{"compound": "InAlO3", "space_group": "R3c", "method": "AM05", "hole mass (harmonic mean over directions) [m_e]": 2.776}
{"compound": "CuCl2", "system": "nanosheet, uniaxial strain of -3% in the sheet plane, transverse to the shortest primitive vector", "method": "DFT-r2SCAN", "remark": "doubtful", "magnetic moment [μB per atom]": 0.33}
{"compound": "In6P5As", "space_group": "P-4m2, no. 115", "method": "DFT-PBEsol", "formation energy [eV per atom]": -0.20}
{"compound": "Ta2W3MoN6", "space_group": "P3m1", "system": "+1% biaxial strain in the (11-20) plane", "method": "PET-OMat-S (machine-learned potential)", "energy relative to the unstrained cell [meV/atom]": 2.292, "mean in-plane stress, positive in tension [GPa]": 3.249}
{"compound": "ZrSnTe4", "system": "nanosheet", "method": "MS2", "work function [eV]": 5.28}
{"compound": "In6GaAlN8", "space_group": "P3m1", "method": "DFT-PBE", "remark": "doubtful: it includes the strain energy of another functional's geometry", "formation energy [eV per atom]": -0.11}
{"compound": "MoSeTe", "system": "nanosheet", "method": "DFT-PBEsol", "formation energy [eV per atom]": -0.37}
{"compound": "InGa5N3Sb3", "space_group": "Cm, no. 8", "method": "DFT-PBEsol", "density of states within about 0.4 eV of the Fermi level [states/eV per atom]": 0.213}
{"compound": "ordered Sn0.5Ge0.5O2", "space_group": "Pnc2, no. 30", "method": "DFT-PBE", "remark": "doubtful", "mean electronic relative permittivity": 5.029, "long-wavelength refractive index (mean over directions)": 2.243}
{"compound": "R-phase BiFeO3", "observed": "volume 12.40 Å³/atom (10 K, diffraction)", "method": "PET-OMat-S (machine-learned potential)", "remark": "not the ground state", "volume [Å³ per atom]": 12.9}
{"compound": "rutile VO2", "space_group": "P42/mnm, no. 136", "method": "DFT-PBEsol", "spin polarisation near the Fermi level [%]": 82.74}
{"compound": "RuCoNi2Si8", "space_group": "P2/m, no. 10", "system": "at 5 GPa", "method": "DFT-PBE", "volume [Å³ per atom]": 13.2}
{"compound": "TiCoBi", "space_group": "F-43m, no. 216", "method": "DFT-r2SCAN", "hole mass (harmonic mean over directions) [m_e]": 0.621}
{"compound": "WMoSTe3", "space_group": "Imm2", "method": "DFT-r2SCAN", "remark": "doubtful: it includes the strain energy of another functional's geometry", "formation energy [eV per atom]": -0.32}
{"compound": "VPtS2Se2", "space_group": "Pm, no. 6", "system": "constrained to the SnPtS2Se2 lattice", "method": "PBE+D3(BJ)", "magnetic moment [μB per atom]": 0.19}
{"compound": "ordered InSb0.25As0.75", "space_group": "P-43m, no. 215", "method": "MACE-MPA-0 (machine-learned potential)", "formation energy [eV per atom]": -0.20}